When Tl₂BeCl₄ in P2₁/m is calculated with r²SCAN+rVV10, the formation energy is -1.48 eV per atom.
We ran r²SCAN on Sr₂ZnMoO₆ in P2₁/c and found that its formation energy is -2.59 eV per atom.
We ran r²SCAN on Mg₂RhSi in P6₃/mmc and found that its formation energy is -0.59 eV per atom.
When Li₄Ba₃Bi₄ in Immm is calculated with r²SCAN, the formation energy is -0.95 eV per atom.
We ran r²SCAN on Zn₃BeTe₄ in P4̄3m and found that its formation energy is -0.53 eV per atom.
We ran r²SCANh on Tl₂HgSiSe₄ in I4̄2m and found that its formation energy is -0.51 eV per atom.
We ran PBEsol on β-Rh₂As and found that its formation energy is -0.40 eV per atom.
We ran PBEsol on Ca₃Ag₄ in R3̄ and found that its formation energy is -0.27 eV per atom.
We ran r²SCAN+rVV10 on ZnCN₂ in R3̄m and found that its formation energy is -0.14 eV per atom.
When ThBC in P4₁22 is calculated with r²SCAN, the formation energy is -0.58 eV per atom.
We ran HSE06 on YAg₃Se₃ in P3̄1m and found that its formation energy is -0.87 eV per atom.
When Ba₃Al₂Ge₃ in Cmcm is calculated with r²SCAN+rVV10, the formation energy is -0.61 eV per atom.
We ran r²SCAN on Bi₂₄Sb₂O₄₁ in P222 and found that its formation energy is -1.29 eV per atom.
We ran HSE06+D3 on ZnAlSbSe in R3m and found that its formation energy is -0.48 eV per atom.
When SmAgSe₂ in P4̄2₁m is calculated with r²SCAN, the formation energy is -1.43 eV per atom.
We ran r²SCAN+U on Zn₂Al₃CrO₈ in R3̄m and found that its formation energy is -2.80 eV per atom.
When La₃WO₇ in Pnma is calculated with HSE06, the formation energy is -3.15 eV per atom.
When PdGeTe₄ in P2/m is calculated with rev-vdW-DF2, the formation energy is -0.18 eV per atom.
We ran r²SCAN on Ti₂Ni₃Cu₃ in R32 and found that its formation energy is -0.26 eV per atom.
When Sc3VO6 in R-3 is calculated with r²SCAN+U, the formation energy is -3.59 eV per atom.
When Pu₂AlSi₂ in P4/mbm is calculated with r²SCAN, the formation energy is -0.60 eV per atom.
We ran r²SCANh on HoTa3O9 in P21/m and found that its formation energy is -3.34 eV per atom.
We ran vdW-DF-cx on Ca₃ZnAl in Cmcm and found that its formation energy is -0.19 eV per atom.
When La₄ON₂ in I4/mmm is calculated with r²SCAN, the formation energy is -1.73 eV per atom.
We ran HSE06+D3 on Ag₂InGaS₄ in I4̄ and found that its formation energy is -0.58 eV per atom.
When Lu₃Pt₄ in R3̄ is calculated with r²SCAN, the formation energy is -1.32 eV per atom.
As measured, AuSe (monoclinic, C2/m) has a formation enthalpy of -7.9 kJ/mol (298 K). We ran rev-vdW-DF2 on alpha-AuSe in C2/m and found that its formation energy is -0.05 eV per atom.
We ran r²SCAN on SrMg₃SnN₄ in Cm and found that its formation energy is -0.74 eV per atom.
When V₅ZnGa₄ in P4/mmm is calculated with r²SCAN, the formation energy is -0.28 eV per atom.
Experiment gives HfAl (Cmcm) a formation enthalpy of -79.79 kJ/mol (direct synthesis calorimetry). When CrB-type HfAl in Cmcm is calculated with r²SCAN, the formation energy is -0.46 eV per atom.
We ran HSE06 on BaIn₂Te₄ in Cccm and found that its formation energy is -0.95 eV per atom.
We ran r²SCAN+rVV10 on MgBe₂Se₃ in Cc and found that its formation energy is -1.07 eV per atom.